First-principles data

| crystal | symmetry | system | measured | functional | remark | result |
|---|---|---|---|---|---|---|
| wurtzite CdS | - | (0001) plane strained biaxially by +1% | - | CHGNet 0.3.0+D3(BJ) (machine-learned potential) | - | E(ε) − E(0) 1.610 meV atom⁻¹; mean biaxial stress (tension positive) 0.904 GPa |
| Cd4MgBaSb4 | #10 | - | - | PET-OMat-S (machine-learned potential) | - | bulk modulus B 36 GPa |
| fcc Nb | - | - | - | GFN1-xTB (tight binding) | - | energy relative to bcc 160.6 meV atom⁻¹ |
| AlGaB2N4 | #8 | under uniaxial strain of +1.5% in the [001] direction | - | DFT (PBEsol) | without LO-TO splitting | highest Γ-point phonon frequency 998 cm^-1 |
| CrVO4 | Pmn21 | on the lattice of CrNbO4 | unstrained CrVO4 (Cmcm): ordered moment = 2.1 μB (powder, for Cr, 4.2 K, low-resolution neutron diffraction) | DFT (r2SCAN) | - | density of states within about 0.4 eV of the Fermi energy 0.411 states/eV per atom; spin polarisation of the electronic states near the Fermi level 99.97 %; maximum local spin moment 2.028 Bohr magnetons |
| hexagonal Na3Sb | P63/mmc | - | - | DFT (PBEsol) | without LO-TO splitting | highest Γ-point phonon frequency 198 cm^-1 |
| AlGa2P3 | Cc | - | - | GFN1-xTB (tight binding) | without LO-TO splitting | highest Γ-point phonon frequency 386 cm^-1 |
| Sn2Cu3Ag3 | #25 | - | - | DFT (PBEsol) | - | lattice parameter a 4.477 Å; unit-cell parameter b 5.796 Å; cell length c 4.976 Å; mass per unit volume 9.667 g cm⁻³; average nearest-neighbor distance ⟨dNN⟩ 2.750 Å; shortest bond length from Ag to its first coordination sphere 2.753 Å |
| Hf3NbO8 | #10 | - | - | DFT (r2SCAN) | doubtful | density of states within about 0.4 eV of the Fermi energy 0.234 states/eV per atom |
| InLiCs2Cl6 | #166 | (0001) plane strained biaxially by +1.6% | - | GLLB-SC | - | calculated direct gap Eg,dir 6.010 eV |
| Zr3Co3GeSi2 | P-6 | - | - | DFT (PBE) | - | calculated band gap 0.0 eV |
| ordered Sn0.3Ge0.4Si0.3 | #8 | (100) plane strained biaxially by +0.8% | - | DFT (PBE) | - | calculated band gap 0.0 eV |
| ThSbTe | P4/nmm | +1.5% biaxial strain in the (001) plane, other dimensions held | - | DFT (r2SCAN) | - | density of states within about 0.2 eV of the Fermi energy 0.386 states/eV per atom; E(ε) − E(0) 6.395 meV atom⁻¹; mean biaxial stress (tension positive) 2.251 GPa |
| VNb3Ti2N6 | #156 | (0001) plane strained biaxially by +3% | - | rSCAN | - | density of states within about 0.4 eV of the Fermi energy 0.540 states/eV per atom |
| GeSiCSn | P3m1 | +2.4% biaxial strain in the (0001) plane, other dimensions held | - | DFT (PBE) | - | E(ε) − E(0) 14.73 meV atom⁻¹; mean biaxial stress (tension positive) 4.875 GPa |
| PdAl | Pnma | - | - | DFT (PBEsol) | doubtful: it relaxed to a cell whose proportions differ from the given one's by over 8% | cell volume per atom 15 Å3/atom |